{"formula": "Hf2Pd3P3", "sg": "Pnma", "xc": "PBEsol", "volume per atom [Å³/atom]": 15.8}
{"formula": "KDyCu6O8", "sg": "Pm-3", "xc": "r2SCAN+U", "volume per atom [Å³/atom]": 11.1}
{"formula": "Sc3PdCu8", "sg": "R-3m", "xc": "r²SCAN", "volume per atom [Å³/atom]": 14.5}
{"formula": "D019 Fe3Sn", "xc": "r2SCAN+rVV10", "volume per atom [Å³/atom]": 14.0, "expt.": "volume 13.98 Å³/atom (diffraction)"}
{"formula": "trigonal MgSc2S3", "sg": "P-3m1, No. 164", "xc": "r²SCAN", "volume per atom [Å³/atom]": 17.7}
{"formula": "GdCo12B6", "sg": "R-3m", "xc": "r²SCAN", "volume per atom [Å³/atom]": 9.8}
{"formula": "chalcopyrite CdGeP2", "sg": "I-42d", "xc": "r²SCAN", "volume per atom [Å³/atom]": 22.5, "expt.": "volume 22.15 Å³/atom (diffraction)"}
{"formula": "triclinic CaSb3", "sg": "P-1, No. 2", "xc": "r2SCAN+rVV10", "volume per atom [Å³/atom]": 29.8}
{"formula": "CaYCuAs2", "sg": "P63mc", "xc": "r²SCAN", "volume per atom [Å³/atom]": 21.9}
{"formula": "Ba2MnReO6", "sg": "Fm-3m", "xc": "r²SCAN", "volume per atom [Å³/atom]": 13.6}
{"formula": "tetragonal Mn8H5", "sg": "P-4m2, No. 115", "xc": "r²SCAN", "volume per atom [Å³/atom]": 9.3}
{"formula": "monoclinic CdZn2O3", "sg": "Cc, No. 9", "xc": "B3LYP", "volume per atom [Å³/atom]": 13.6}
{"formula": "tetragonal ZrCuSiAs", "sg": "P4/nmm, No. 129", "xc": "r²SCAN", "volume per atom [Å³/atom]": 16.2}
{"formula": "tetragonal Sc2PdAl", "sg": "P4/mmm, No. 123", "xc": "r²SCAN", "volume per atom [Å³/atom]": 18.6}
{"formula": "ZnGeAsP", "sg": "I212121", "xc": "HSE06+D3", "volume per atom [Å³/atom]": 20.6}
{"formula": "orthorhombic Y3In5", "sg": "Cmcm, No. 63", "xc": "r²SCAN", "volume per atom [Å³/atom]": 25.8}
{"formula": "cubic Sc4PtAl", "sg": "F-43m, No. 216", "xc": "r²SCAN", "volume per atom [Å³/atom]": 21.3}
{"formula": "trigonal LiCaNi2Ge2", "sg": "P-3m1, No. 164", "xc": "r²SCAN", "volume per atom [Å³/atom]": 16.1}
{"formula": "tetragonal AgCu2PSe4", "sg": "I-42m, No. 121", "xc": "r²SCAN", "volume per atom [Å³/atom]": 21.8}
{"formula": "rhombohedral Ba4Nb2WO12", "sg": "R-3m, No. 166", "xc": "r²SCAN", "volume per atom [Å³/atom]": 14.4}
{"formula": "orthorhombic Sc4NiGe8", "sg": "Pmm2, No. 25", "xc": "r²SCAN", "volume per atom [Å³/atom]": 17.8}
{"formula": "Ga2BAs3O12", "sg": "P63/m", "xc": "r2SCANh", "volume per atom [Å³/atom]": 12.0}
{"formula": "tetragonal CuInSiS4", "sg": "I-4, No. 82", "xc": "r2SCAN+rVV10", "volume per atom [Å³/atom]": 21.4}
{"formula": "C49-TiSi2", "xc": "r²SCAN", "volume per atom [Å³/atom]": 14.2, "expt.": "TiSi2 (Fddd): volume 14.14 Å³/atom (diffraction)"}
{"formula": "TiNbAlC", "sg": "P-3m1", "xc": "r²SCAN", "volume per atom [Å³/atom]": 14.2}
{"formula": "NiSnO3", "sg": "R-3", "xc": "r2SCAN+U", "volume per atom [Å³/atom]": 11.2}
{"formula": "Au", "xc": "r²SCAN", "volume per atom [Å³/atom]": 17.6, "expt.": "volume 16.88 Å³/atom (293 K, diffraction)"}
{"formula": "tetragonal Ag2CdZn3Ga2S8", "sg": "P-4, No. 81", "xc": "r2SCAN+rVV10", "volume per atom [Å³/atom]": 20.9}
{"formula": "monoclinic SrPbO2", "sg": "P21/m, No. 11", "xc": "r2SCAN+rVV10", "volume per atom [Å³/atom]": 19.3}
{"formula": "monoclinic CaFe3Al9", "sg": "C2/m, No. 12", "xc": "r²SCAN", "volume per atom [Å³/atom]": 15.2}
{"formula": "orthorhombic Li2LaAu", "sg": "Pmmn, No. 59", "xc": "r²SCAN", "volume per atom [Å³/atom]": 22.8}
{"formula": "rhombohedral Zn2TeSe", "sg": "R3m, No. 160", "xc": "r²SCAN", "volume per atom [Å³/atom]": 25.6}